Computed values

Within PBE, a (010)-oriented surface of orthorhombic tantalum(V) oxide (Cmmm) (film thickness 19.7 Å) is found to have a calculated electronic band gap of 0.9 eV. In experiments on bulk Ta2O5 (phase not stated), the band gap is 4.1 eV (approximate value).
$\mathrm{V_{Zr}}^{×}$ (next to 1 C and 5 N) in tetragonal Zr$_{3}$CN$_{2}$ (I4/mmm) (30-atom supercell, elemental reference states) was studied in RPBE (remark: doubtful: it includes the strain energy of another functional's geometry), where its formation energy E$_{f}$ equals 3.7 eV.
$\mathrm{Al_{Zn}}$ in cubic Zn$_{2}$La (Fd$\bar{3}$m) (Al doping level: 25%) was studied in WC, where its DOS near E$_{F}$ (about ±0.4 eV) equals 0.574 states/eV per atom.
Within PBE, Au substituting for Ni in NiAl (R-3m) (under +1.6% of biaxial strain in the (0001) plane ({111} on the underlying cubic axes), 1 in 16) is found to have a unit cell dimension a of 2.775 Å, a cell parameter along the c axis of 11.76 Å, an average distance from the impurity site to the 12 nearest atoms of 2.717 Å and a volumetric strain based on volume per atom of 1.111 %.
Within rev-vdW-DF2, a freestanding sheet of monoclinic CdMnCl$_{4}$ (C2/m) (2 layers thick) is found to have an electron affinity (EA) of 4.7 eV.
Within PBE, $\mathrm{Al_{Mg}}$ in tetragonal ordered Mg$_{0.5}$Zn$_{0.5}$O (P$\bar{4}$m2) (1 of 8 replaced) is found to have a unit cell dimension a of 3.281 Å, a cell parameter along the c axis of 4.562 Å, an average distance from the impurity site to the 4 nearest atoms of 1.814 Å and a volumetric strain based on volume per atom of 0.064 %.
tolbachite (copper dichloride) was studied in LDA+U, where its highest spin magnetic moment among all atomic sites equals 0.510 μ_B. In experiments on it, the ordered moment is 0.5 μB (monoclinic layered, for Cu, 2 K, neutron powder diffraction).
rhombohedral V$_{2}$MnCoSb$_{2}$ (R3m) was studied in PET-OMat-S (machine-learned potential), where its Hill-averaged shear modulus G$_{H}$ equals 60.48 GPa, its E$_{Hill}$ equals 155.2 GPa, its elastic modulus C$_{11}$ equals 195.8 GPa, its elastic modulus C$_{12}$ equals 76.73 GPa, its elastic modulus C$_{13}$ equals 84.66 GPa and its elastic modulus C$_{33}$ equals 187.4 GPa.
Within HSEsol, a freestanding sheet of monoclinic HfSeTe (P2/m) (1L) (remark: doubtful: the step to a band edge, which was taken from another method's bands, may not hold here) is found to have a work function of 5.0 eV.
Within AM05, a neutral Ge vacancy (site 12 of 15) in SiGe15 (P3m1) (48-atom cell, Ge-rich) (remark: doubtful: it includes the strain energy of another functional's geometry) is found to have a formation energy E$_{f}$ of 2.2 eV.
Within PBEsol, orthorhombic Hf$_{2}$Ta$_{2}$WC$_{5}$ (Imm2) is found to have a ρ of 14.21 g cm⁻³, a nearest-neighbor distance averaged over all atoms of 2.224 Å, a unit cell dimension a of 3.166 Å, a b-axis length of 4.486 Å, a cell parameter along the c axis of 15.85 Å and an average distance d$_{avg}$ from Ta to the 6 nearest atoms of 2.237 Å.
Within PBE, TiHfCN (P4/mmm) is found to have a unit cell dimension a of 3.135 Å and a cell parameter along the c axis of 4.502 Å.
Within PBEsol, $\mathrm{S_{N}}$ in rhombohedral In$_{2}$NP (R3m) (1 of 7 replaced) is found to have a DOS near E$_{F}$ (about ±0.4 eV) of 0.094 states/eV per atom.
rhombohedral nickel monoxide (R$\bar{3}$m) (-3% biaxial strain in the (0001) plane) was studied in PBE, where its unit cell dimension a equals 2.881 Å and its cell parameter along the c axis equals 7.485 Å. Measurements on unstrained NiO (NaCl type, rhombohedrally distorted, R-3m) find a = 4.18 Å.
Within PBE, a neutral O vacancy (next to 2 Ta) in Ba2FeTaO6 (P4/mmm) (30-atom cell) (remark: not the ground state) is found to have an average nearest-neighbor outward relaxation at the defect site of 0.000 Å and a maximum displacement of a host atom from its unrelaxed position of 2.561 Å.
A (010)-oriented surface of monoclinic Si$_{3}$GeSn$_{2}$ (Cm) (6.2 Å layer with hydrogen surface passivation) was studied in PBE, where its ionization potential equals 4.7 eV.